Computed values

We ran GFN1-xTB (tight binding) on GaAl3As4 in R3m (-2% equibiaxial strain in (0001)) and found that its V/N is 21.7 Å^3/atom.
When SrCa2YTe4 in P2/m is calculated with DFT-HSE06, the V/N is 32.3 Å^3/atom.
When Mn4NiIr3 in I4/mmm is calculated with DFT-r2SCAN, the V/N is 13.7 Å^3/atom.
When Cd2TeSO8 in P-4m2 (at p = 1 GPa) is calculated with DFT-PBEsol (remark: doubtful: the cell may not be fully relaxed), the V/N is 26.7 Å^3/atom.
When α-nitrogen (N) is calculated with r2SCAN+D3(BJ) (remark: doubtful: the pseudopotential, basis or grid may have caused an error), the V/N is 19.7 Å^3/atom.
When KYbBr3 in Pm-3m is calculated with GAM, the V/N is 37.3 Å^3/atom.
We ran PET-MAD-S 1.6 (machine-learned potential) on In5GaAlN7 in R3m (-0.5% [0001] uniaxial strain) and found that its V/N is 11.5 Å^3/atom.
When Mg5SSeTe3 in R3m (+2.4% [1-100] uniaxial strain) is calculated with DFT-r2SCAN, the V/N is 30.0 Å^3/atom.
When ZrNbMo2Cr4C4 in I4mm is calculated with DFT-PBEsol, the V/N is 11.3 Å^3/atom.
We ran PET-OMat-S (machine-learned potential) on Sc3Te2Se2 in C2/m and found that its V/N is 25.5 Å^3/atom.
We ran Stillinger-Weber (force field) on Cd5Zn2Se2Te5 in R3m (+0.8% uniaxial strain along [0001]) and found that its V/N is 30.5 Å^3/atom.
We ran HISS on La2Bi2In2O in I4/mmm and found that its V/N is 29.4 Å^3/atom.
When CeAu2Si2 in I4/mmm is calculated with OFR2, the V/N is 18.7 Å^3/atom. As measured, it has a volume of 19.16 Å³/atom (diffraction).
We ran SevenNet-l3i5 (machine-learned potential) on TaNi6Cd in P4/mmm and found that its V/N is 12.6 Å^3/atom.
When Ti2NiCd5 in I4/mmm is calculated with r2SCAN+rVV10, the V/N is 17.7 Å^3/atom.
When V3Pt5 in P4/mmm is calculated with PET-OMat-S (machine-learned potential), the V/N is 14.6 Å^3/atom.